First-principles data

| Formula | Symmetry | System | expt. | Functional | Remark | Result |
|---|---|---|---|---|---|---|
| Mo₂PtS₈Ti | P3m1 | - | - | DFT (LDA) | - | N(E) within ~0.4 eV of EF 0.323 states/eV per atom |
| Ge3Si5C4 | P3m1 | - | - | DFT-PBE | - | N(E) within ~0.4 eV of EF 0.221 states/eV per atom |
| NbO₂ | Pbca | under biaxial strain of +2% in the (001) plane | - | DFT-PBEsol | - | N(E) within ~0.4 eV of EF 0.577 states/eV per atom |
| ordered Ta₀.₅Nb₀.₅Ru | P4mm | external pressure of 4 GPa | - | WC | doubtful: the average over energy may be far from the value at the Fermi level itself, and can even change the other way | N(E) within ~0.4 eV of EF 0.857 states/eV per atom |
| NbO₈Ti₂V | Immm | under biaxial strain of -2.4% in the (010) plane | - | DFT-PBEsol | - | N(E) within ~0.4 eV of EF 0.362 states/eV per atom; degree of spin polarisation around EF 67.01 %; largest local magnetic moment (spin contribution) 1.111 μ_B; strain energy 24.32 meV/atom; mean biaxial stress (tension positive) -15.95 GPa |
| rutile O₂V | - | spin-unpolarized | - | PBE+U | - | N(E) within ~0.4 eV of EF 0.558 states/eV per atom |
| N₇Nb₄Ta₃ | I4/mmm | I4/mmm ordered phase, 38% dissimilar pairs | - | DFT-PBE | - | N(E) within ~0.4 eV of EF 0.463 states/eV per atom; energy difference ΔE with respect to the I4/mmm arrangement having 57% dissimilar-atom pairs 7.753 meV/atom |
| CdGe₄Ni₃S₈ | Pm | - | - | DFT-PBE | - | N(E) within ~0.4 eV of EF 0.540 states/eV per atom; degree of spin polarisation around EF -8.65 %; largest local magnetic moment (spin contribution) 0.383 μ_B |
| ordered PtS₀.₅Se₁.₅ | P2₁/m | uniaxial strain ε = -0.5% along [001] | - | PBE+D3(BJ) | - | N(E) within ~0.4 eV of EF 0.220 states/eV per atom; strain energy 0.209 meV/atom; uniaxial stress (+ tensile, − compressive) -0.675 GPa |
| FeMnNi₂ | Pmm2 | uniaxial strain ε = -1.2% along [100] | - | DFT-PBEsol | - | N(E) within ~0.4 eV of EF 1.194 states/eV per atom; degree of spin polarisation around EF 16.08 %; largest local magnetic moment (spin contribution) 2.417 μ_B; strain energy 1.794 meV/atom; uniaxial stress (+ tensile, − compressive) -4.102 GPa |
| Hf₃Si₈Ta₅ | Pm | - | - | SCAN | - | N(E) within ~0.4 eV of EF 0.450 states/eV per atom |
| Si₈Ti₃V | C222 | - | - | DFT (LDA) | - | N(E) within ~0.4 eV of EF 0.309 states/eV per atom |
| ZrTiN2 | C2/m | - | - | vdW-DF-cx | - | N(E) within ~0.4 eV of EF 0.387 states/eV per atom |
| B₂SiV₅ T2 phase | - | uniaxial strain ε = +1% along [001] | - | DFT-PBEsol | - | N(E) within ~0.4 eV of EF 0.472 states/eV per atom; strain energy 1.240 meV/atom; uniaxial stress (+ tensile, − compressive) 3.715 GPa |
| HfN₈Ta₇ | Cmmm | - | - | r²SCAN+rVV10 | - | N(E) within ~0.4 eV of EF 0.363 states/eV per atom |
| Au₄In₂Rb | I4/mcm | - | - | DFT (r2SCAN) | - | N(E) within ~0.4 eV of EF 0.343 states/eV per atom |
| B₂Cr | P6₃/mmc | - | B2Cr (P6/mmm): shear modulus = 175 GPa (single crystal, 300 K, rectangular parallelepiped resonance), Young's modulus = 540 GPa | r²SCAN+rVV10 | - | N(E) within ~0.4 eV of EF 0.355 states/eV per atom; arithmetic mean of the Voigt and Reuss shear moduli 258.4 GPa; Hill-averaged Young's modulus 602.5 GPa; elastic stiffness coefficient c11 630.8 GPa; elastic stiffness coefficient c12 127.8 GPa; elastic stiffness coefficient c13 117.5 GPa |
| Mo₂N₃W | P3̄m1 | under biaxial strain of +1% in the (0001) plane | - | optB88-vdW | - | N(E) within ~0.4 eV of EF 0.461 states/eV per atom |
| Al3V3N8 | P-6 | - | - | AM05 | doubtful | N(E) within ~0.4 eV of EF 0.164 states/eV per atom |
| NbO₄V | P2₁ | ferromagnetic (001) planes stacked antiferromagnetically | - | AM05 | doubtful | N(E) within ~0.4 eV of EF 0.614 states/eV per atom; largest local magnetic moment (spin contribution) 1.254 μ_B; relative energy vs. FM start 117.0 meV per V atom |
| Fe₂Pd | C2/m | lattice fixed to that of MnFe₂ | - | DFT-PBEsol | - | N(E) within ~0.4 eV of EF 1.240 states/eV per atom; largest local magnetic moment (spin contribution) 1.181 μ_B |
| Al₅Ir | R3̄c | - | - | DFT-PBEsol | - | N(E) within ~0.4 eV of EF 0.411 states/eV per atom |
| CdIrO₆Sr₃ | R3̄c | - | - | DFT (LDA) | doubtful | N(E) within ~0.4 eV of EF 0.365 states/eV per atom; degree of spin polarisation around EF -26.29 % |
| C₂TaZr | R3̄m | - | - | DFT-PBE | - | N(E) within ~0.4 eV of EF 0.272 states/eV per atom; energy relative to the P3̄m1 ordering -44.26 meV/atom |
| C₂SiV | P3m1 | lattice fixed to that of MoSiC₂ | - | PW91 | - | N(E) within ~0.4 eV of EF 0.437 states/eV per atom; degree of spin polarisation around EF 17.99 %; largest local magnetic moment (spin contribution) 0.791 μ_B |
| Lu₂ScTl₉ | P3̄m1 | - | - | MS2 | - | N(E) within ~0.4 eV of EF 0.491 states/eV per atom |
| AuCo₂Cu₃Sn₆ | P312 | under uniaxial strain of +3.6% in the [112̄0] direction, other dimensions fixed | - | DFT-PBE | - | N(E) within ~0.4 eV of EF 0.542 states/eV per atom |
| CGe | Pm | uniaxial strain ε = +2% along [100] | - | DFT-PBE | - | N(E) within ~0.4 eV of EF 0.253 states/eV per atom; strain energy 2.772 meV/atom; uniaxial stress (+ tensile, − compressive) 3.519 GPa |
| AuCu₂In₃ | P3̄m1 | - | - | DFT-PBEsol | - | N(E) within ~0.4 eV of EF 0.416 states/eV per atom |
| Ga₂Ge₃Te₆ | R3m | - | - | rev-vdW-DF2 | - | N(E) within ~0.4 eV of EF 0.317 states/eV per atom |
| La₃Pt₂ | R3̄ | - | - | DFT (r2SCAN) | - | N(E) within ~0.4 eV of EF 0.911 states/eV per atom |
| CoGe₆NiRu | C2 | - | - | DFT-PBEsol | - | N(E) within ~0.4 eV of EF 0.450 states/eV per atom |